NiKPS4 (space group P4_2/mnm, #136); PBE; mean electron mass 1.09 electron masses
V2S5 (space group Cmmm, #65), pressurized to 1 GPa; LDA; density of states within about 0.2 eV of the Fermi level 0.728 states/eV per atom; largest spin moment on one atom 0.000 μB
InGaAlN3 (space group P3m1); PBEsol (remark: doubtful); hole mass (harmonic mean over directions) 0.387 m_e
NbTi4Zr2N7 (space group R-3m, #166); PET-OMAD-S (machine-learned potential); energy of formation -1.83 eV per atom
rhombohedral perovskite NbKO3, (0001)-plane biaxial strain: +2%; PBE (remark: doubtful); hole mass (harmonic mean over directions) 1.774 m_e
Ge5SiN8 (space group I-4); r2SCAN; volume 11.0 Å³ per atom
In3GaS4 (space group I-42m); PBEsol; density 4.847 g/cm³; mean distance to the nearest neighbour 2.541 Å; lattice constant a 7.672 Å; lattice constant c 6.315 Å; mean distance from the S site to its 2 nearest neighbours 2.395 Å
AlGaMn6 (space group Cmmm, #65), (001) plane strained biaxially by +2.4%, remaining dimensions unchanged; PBEsol; theoretical band gap 0.00 eV
ZrTiSi2 (space group Pmc21), +0.5% uniaxial strain along [001]; PBE; density of states within about 0.2 eV of the Fermi level 0.294 states/eV per atom
C40 VSi2 (space group P6422), -4.5% uniaxial strain along [11-20]; PET-OMat-S (machine-learned potential); volume 12.4 Å³ per atom [lab value: unstrained VSi2 (P6422): volume = 12.82 Å³/atom (diffraction)]
zinc-blende GaP; GW (G0W0 from PBE); theoretical smallest direct gap 2.778 eV [lab value: smallest direct gap = 2.78 eV (E0 end point of the alloy series)]
SnTe (space group Fm-3m), on the lattice of GeTe; PBE (remark: doubtful); density of states within about 0.2 eV of the Fermi level 0.060 states/eV per atom
CrCuTe2 (space group P-4m2, #115), +1% axial strain in the [100] direction; LDA; net moment 0.75 μB per atom
Ag3Ca3As2P (space group P-6, #174); PET-OMat-S+D3(BJ) (machine-learned potential); volume 20.2 Å³ per atom
Sn2CdO5 (space group Cmcm, #63), (001) plane strained biaxially by -4.5%, remaining dimensions unchanged; PBE; theoretical band gap 0.99 eV
NbSiC2 (space group P6_3mc, #186); PBEsol; lowest optical phonon at the zone centre (negative if imaginary) 68.37 cm⁻¹
VNb5Ta2N8 (space group P3m1, #156); r2SCAN; volume 12.8 Å³ per atom
NiFe4 (space group Fmmm, #69), (001)-plane biaxial strain: -1%; WC; density of states within about 0.2 eV of the Fermi level 1.014 states/eV per atom; spin polarisation near the Fermi level 3.54 %; largest spin moment on one atom 2.397 μB
TiTa2C3 (space group C2/m, #12), -1.5% axial strain in the [100] direction; CHGNet 0.3.0 (machine-learned potential); volume 10.9 Å³ per atom
Ag3Au (space group P-6m2, #187); WC; volume 17.0 Å³ per atom
Si3C5, sheet, +1.6% biaxial strain in its plane; r2SCAN (remark: doubtful); ionization potential 5.05 eV
TiZrBa2O6 (space group P4/mmm, #123), (001)-plane biaxial strain: +0.75%; PBE; mean electron mass 0.66 electron masses
LiAg6Cd (space group P4/mmm); PBEsol; density of states within about 0.2 eV of the Fermi level 0.290 states/eV per atom
MnTiPb2O6 (space group P4/mmm, #123); PBE (remark: doubtful: it includes the strain energy of another functional's geometry); energy of formation -1.82 eV per atom
TiHfO4 (space group P2_1/m, #11); LDA (remark: doubtful: it includes the strain energy of another functional's geometry); energy of formation -3.65 eV per atom [lab value: TiHfO4 (orthorhombic alpha-PbO2 type, disordered, Pbcn): formation enthalpy = -2034 kJ/mol (powder, 298 K, oxide-melt solution calorimetry with tabulated oxide enthalpies)]
Sr2SbNbO6 (space group I4/m, #87); revTPSS; mean electron mass 0.46 electron masses
fluorite TiO2 (space group Fm-3m); PBEsol0; theoretical band gap 3.30 eV [lab value: TiO2 (phase not stated): band gap = 3.03 eV (0 K, direct)]
W4S7Te (space group Cm, #8), uniaxial strain ∥ [100]: +1.6%, transverse dimensions constant; HSE06@PBE; theoretical smallest direct gap 2.000 eV
CaLiN (space group Pnma, #62), (001)-plane biaxial strain: +2%; PBEsol; longest distance from Li to its first shell of neighbours 2.173 Å; strain normal to the (001) plane -1.416 %
ZnMgO2 (space group P3m1, #156), -3% axial strain in the [0001] direction; SevenNet-l3i5 (machine-learned potential); energy relative to the unstrained cell 3.495 meV/atom; uniaxial stress, positive in tension -2.788 GPa
Mg5Hg2O7 (space group R-3m); PBEsol; volume 10.7 Å³ per atom
Ni3Pt4CoSi8 (space group Pm, #6), +1.6% axial strain in the [001] direction; PBE; volume 13.8 Å³ per atom